cubic FeGaRhZr (F-43m), +1.5% (001) biaxial strain, out-of-plane dimension fixed by MS-PBEl -> theoretical band gap 0.17 eV
monoclinic ordered Ga0.25Al0.75P0.75Sb0.25 (Cm), -1% uniaxial strain parallel to [010] by HSE06 -> theoretical band gap 0.96 eV
white tin (elemental tin), +0.5% uniaxial strain parallel to [100] by HSE06 -> theoretical band gap 0.00 eV [lab value: unstrained Sn (I41/amd): band gap 0 eV (a metal, no gap)]
trigonal CN2O2Y2 (P-3m1), (0001)-plane biaxial strain: -3% by HSE06 -> theoretical band gap 5.36 eV
tetragonal Au2HfIn (P4/mmm) by AM05 -> theoretical band gap 0.00 eV
Ti4Bi2Sb5As (Amm2), -2.4% biaxial strain in the (010) plane by HSEsol -> theoretical band gap 0.00 eV
monoclinic SSeSn (P21/m) by LDA -> theoretical band gap 0.64 eV [lab value: SSeSn (alloy, P-3m1): band gap 1.59 eV (nanostructure, diffuse reflectance)]
cubic ordered CsSr0.5Ca0.5Br3 (Fm-3m) by r2SCAN+rVV10 -> theoretical band gap 5.01 eV
tetragonal Al2As3Ga (I-4m2), -2% uniaxial strain parallel to [001] by r2SCAN -> theoretical band gap 1.60 eV
cubic GaLi2Pt (F-43m) by HISS -> theoretical band gap 0.00 eV
rhombohedral AsSc2Sn (R-3m) by MS-PBEl -> theoretical band gap 0.00 eV
hexagonal IrRbTe2 (P63/mmc), in the CsIrTe2 lattice by HSE06 -> theoretical band gap 1.47 eV
KHO (P21) by HSE06 -> theoretical band gap 5.67 eV
hexagonal AgTi5 (P-6m2) by HSEsol -> theoretical band gap 0.00 eV
rhombohedral CuSr (R-3m), -2% uniaxial strain parallel to [0001] by HSE06 -> theoretical band gap 0.00 eV
monoclinic Ga2SeTe2 (Cc), -1.5% (010) biaxial strain, out-of-plane dimension fixed by TASK -> theoretical band gap 2.00 eV [lab value: unstrained Ga2SeTe2 (defect zincblende, vacancies without long-range order, F-43m): band gap 1.27 eV (optical transmission and reflectance)]